r²SCAN gives Ta4FeP in P4/mcc (no spin) a V/N of 15.6 A^3/atom.
r²SCAN predicts that orthorhombic BaYAgTe$_3$ in No. 63 has a volumetric mass density of 6.05 g/cm3, an energy above the convex hull of competing phases of -26 meV/atom and a cohesive energy per atom of 4.13 eV atom⁻¹.
the free ion's multiplets predicts that cubic Sm$_4$N in No. 221 has a theoretical free-ion effective moment per f ion at room temperature of 1.6 μB.
r²SCAN predicts that tetragonal ordered Rb$_{0.5}$Na$_{1.5}$O in No. 129 has a calculated VBM–CBM gap of 2.29 eV.
r2SCAN+U gives monoclinic manganomanganic oxide in No. 15 a magnetic moment per atom of 0.00 μB per atom. Experimentally, Mn3O4 (spinel) has a saturation moment per atom of 0.264 μB.
r2SCAN+D4 predicts that orthorhombic zirconium nitride bromide in No. 59 has a calculated isolated monolayer bandgap of 2.24 eV.
r²SCAN predicts that GdPt2In in P63/mmc has a volumetric mass density of 13.42 g/cm3, an energy above the convex hull of competing phases of -26 meV/atom, a cohesive energy per atom of 5.48 eV atom⁻¹ and a D(E$_F$) of 0.48 per eV per atom.
r²SCAN predicts that YMnIn in Cmcm has a largest atom-resolved magnetic moment of 4.01 μB, a saturation magnetisation μ_0M_s of 0.00 T, a Fermi-level spin polarization magnitude of 0.0 % and an energy gain of the FM state over the most stable alternative spin configuration of -54 meV per magnetic atom.
GGA-PBE predicts that sphene (calcium titanosilicate) in No. 15 has a V/N of 11.8 A^3/atom. Experimentally, CaTiSiO5 (C2/c) has a volume of 11.43 Å³/atom (diffraction).
r²SCAN predicts that orthorhombic Cs$_4$Ag$_2$F$_{13}$ in No. 65 has a magnetic moment per atom of 0.16 μB per atom.
r2SCAN+rVV10 predicts that orthorhombic Cs$_2$AgTaSe$_4$ in No. 44 has a volumetric mass density of 5.27 g/cm3 and a cohesive energy per atom of 4.10 eV atom⁻¹.
PBE+U gives monoclinic LiMgMn$_2$O$_4$ in No. 15 a ΔE$_f$ of -2.26 eV atom⁻¹.
r²SCAN predicts that zircon scandium orthovanadate has a volumetric mass density of 3.78 g/cm3, an energy above the convex hull of competing phases of -55 meV/atom and a cohesive energy per atom of 6.48 eV atom⁻¹. In experiments on ScVO4 (I41/amd), the density is 3600 kg/m³.
Slack's formula on r2SCAN+U's elastic constants gives tetragonal lithium iron dioxide in No. 123 a Slack-model lattice thermal conductivity κ$_L$ at room temperature of 56.0 W/(m K).
r²SCAN predicts that rhombohedral Nd$_2$Zn$_4$Sb$_2$As$_3$ in No. 166 has a volumetric mass density of 6.24 g/cm3, an energy above the convex hull of competing phases of 20 meV/atom and a D(E$_F$) of 0.19 per eV per atom.
r²SCAN gives cubic Ba$_2$FeWO$_6$ in No. 225 a ΔE$_f$ of -2.66 eV atom⁻¹.
HSE predicts that orthorhombic arsenic(V) chloride in No. 59 has a calculated E$_g$^dir of 2.64 eV.
HSE gives In2ZrCl6 in Fm-3m a calculated VBM–CBM gap of 3.67 eV.
r²SCAN gives orthorhombic EuSbO$_2$I in No. 63 a calculated VBM–CBM gap of 0.40 eV.
r²SCAN gives hexagonal LaPtP in No. 194 a ΔE$_f$ of -1.55 eV atom⁻¹.
r²SCAN gives rocksalt strontium monoselenide in No. 225 a volumetric mass density of 4.48 g/cm3 and a cohesive energy per atom of 4.54 eV atom⁻¹. In experiments on it, the density is 4.54 g/cm³ and the cohesive energy is 776 kJ/mol, or 4.02 eV per atom (heats of formation).
r²SCAN gives Na3Si5B3O16 in P21 a ΔE$_f$ of -2.77 eV atom⁻¹.
r²SCAN gives cubic Y$_4$PdGa$_{12}$ in No. 229 a ΔE$_f$ of -0.64 eV atom⁻¹.
r2SCAN+rVV10 predicts that cubic KBe$_{13}$ in No. 226 has a V/N of 10.1 A^3/atom.
r²SCAN gives tetragonal YbMnB$_4$ in No. 123 a bulk elastic modulus of 165 GPa.
r²SCAN predicts that monoclinic Ca$_2$FeTcO$_6$ in No. 14 has a volumetric mass density of 4.85 g/cm3, an energy above the convex hull of competing phases of -11 meV/atom, a cohesive energy per atom of 5.60 eV atom⁻¹ and a D(E$_F$) of 0.37 per eV per atom.
r²SCAN gives orthorhombic KBaIr$_2$Ge$_6$ in No. 38 a V/N of 20.9 A^3/atom.
r2SCAN+rVV10 predicts that HgAuI3 in Cc has a bulk elastic modulus of 12 GPa.
r²SCAN gives tetragonal HfRhPt in No. 129 a V/N of 16.7 A^3/atom.
GGA-PBE predicts that tetragonal lithium metathioborate in No. 122 has a V/N of 14.9 A^3/atom.
r2SCAN+rVV10 gives monoclinic CoPt$_4$SnSe$_{12}$ in No. 12 a volumetric mass density of 8.21 g/cm3, an energy above the convex hull of competing phases of 19 meV/atom, a cohesive energy per atom of 4.05 eV atom⁻¹ and a D(E$_F$) of 0.20 per eV per atom.
r2SCAN+rVV10 gives monoclinic ScSb$_2$S$_4$I in No. 11 a ΔE$_f$ of -0.91 eV atom⁻¹.